How well do first-principles methods describe orthorhombic Pr2SiO4Te?

Volume. Calculations give 16.41 Å³/atom with DFT-r2SCAN. Experiment gives 16.14 Å³/atom (diffraction).